monoclinic AlNbO4 [C2/m], (001) surface, 12.3 Å film
functional: PBEsol
ionization potential: 6.9 eV

AgSc2Zr2 [I4/mmm]
functional: r2SCAN+D3(BJ)
density of states within about 0.2 eV of the Fermi level: 1.162 states/eV per atom

LaZnAl [Imm2], (100) surface, 6.9 Å film
functional: HSEsol+SOC
work function: 3.4 eV

CuY3Zn2 [P4/mmm]
functional: PET-OMAD-S (machine-learned potential)
shear modulus (Hill average): 31.11 GPa
Young's modulus (Hill average): 80.20 GPa
elastic constant C11: 92.85 GPa
elastic constant C12: 48.26 GPa
elastic constant C13: 49.52 GPa
elastic constant C33: 90.01 GPa

Ge2HfTa2 [P4/mbm], (100) surface, 3.5-Å-thick slab
functional: LDA
density of states within about 0.2 eV of the Fermi level: 1.206 states/eV per atom

Co3Ti4 [R-3], Nb substituting for Ti (Nb_Ti) (next to 7 Co and 7 Ti), 1 in every 16 substituted
functional: BEEF-vdW
density of states within about 0.4 eV of the Fermi level: 1.175 states/eV per atom
spin polarisation near the Fermi level: 17.04 %
net spin moment of the cell: 7.277 μB
largest spin moment on one atom: 0.877 μB

Ge2PbSr2 [Cmmm], neutral Pb vacancy (V_Pb), calculated in a cell of 30 atoms
functional: r2SCAN
largest shift of a host atom: 0.116 Å

Au3NbTe4 [P-43m], Se substituting for Te (Se_Te), 1 in every 16 substituted
functional: PBEsol
substitution energy: -0.2 eV

AlGaN5Sc3 [Imm2], (010) surface, 8.8-Å-thick slab
functional: PBEsol
calculated band gap: 0.8 eV

Fe4O11Sr4 [Cmmm]
functional: r2SCAN
remark: not the ground state
lattice constant a: 7.664 Å
lattice constant b: 10.95 Å
lattice constant c: 5.460 Å
measured: a = 7.702, b = 10.974, c = 5.473 Å (diffraction, on the paper's own axes)

Mo2NbSe6Te2V [Imm2]
functional: optB88-vdW
density of states within about 0.4 eV of the Fermi level: 0.395 states/eV per atom
spin polarisation near the Fermi level: -16.04 %
largest spin moment on one atom: 1.256 μB

Al3CdP2Ti12 [P-6]
functional: PET-OMat-S (machine-learned potential)
shear modulus (Hill average): 51.57 GPa
Young's modulus (Hill average): 135.0 GPa
highest zone-centre vibration of the computed cell: 437.3 cm⁻¹
energy of mixing from Ti6Cd2P and Ti6Al2P in the P-62m structure: 6.325 meV/atom
Poisson's ratio (Hill average): 0.309
longitudinal speed of sound in a polycrystal: 6.370 km/s

BaZn5 [Cmcm], Au substituting for Zn (Au_Zn) (site 2 of 3), 1 in every 20 substituted
functional: HISS
density of states within about 0.4 eV of the Fermi level: 0.353 states/eV per atom

F6Fr2LuRb [Fm-3m], (110) surface, 13.6-Å-thick slab
functional: r2SCAN
electron affinity: 1.2 eV

cubic double perovskite AlNbO6Sr2, Na substituting for Sr (Na_Sr), 7.14% Na substitution
functional: r2SCAN
calculated widest gap near the Fermi level: 3.533 eV
calculated gap between filled and empty levels: 0.000 eV

Mg3PtAl3Ge2 [P-62m], Si substituting for Ge, 1 in 6
functional: r2SCAN
remark: doubtful
density of states within about 0.4 eV of the Fermi level: 0.229 states/eV per atom

HfN4Nb2V [P3m1]
functional: HISS
density of states within about 0.4 eV of the Fermi level: 0.216 states/eV per atom

4H-I2Pb, isolated sheet, 1-layer-thick film
functional: rev-vdW-DF2
ionization potential: 6.5 eV

MgVO3 [Cmcm], W substituting for V, 1 in 8
functional: BEEF-vdW
net spin moment of the cell: 7 μB
largest spin moment on one atom: 1.001 μB

palmierite-type Ba3Nb2O8 [R-3m], Ta substituting for Nb, 1 in 4
functional: GAM
substitution energy: -0.3 eV

Br2Cl4K2Mn [I4/mmm], (101) surface, 5.7-Å-thick slab
functional: r2SCAN
ionization potential: 6.7 eV

AgAuIn [P4/nmm]
functional: r2SCAN
density of states within about 0.2 eV of the Fermi level: 0.317 states/eV per atom

AlC2Hf [P4/mmm], (110) surface, 9.0-Å-thick slab
functional: PBEsol
work function: 4.3 eV

Sc2Te3 [P-1], neutral Te vacancy (V_Te) (site 1 of 6), calculated in a cell of 40 atoms
functional: HSE06
remark: doubtful: the moment doesn't fit the electron count, so bands are partly filled on this k-mesh
calculated widest gap near the Fermi level: 0.517 eV
calculated gap between filled and empty levels: 0.000 eV
net spin moment of the cell: 1 μB
largest spin moment on one atom: 0.128 μB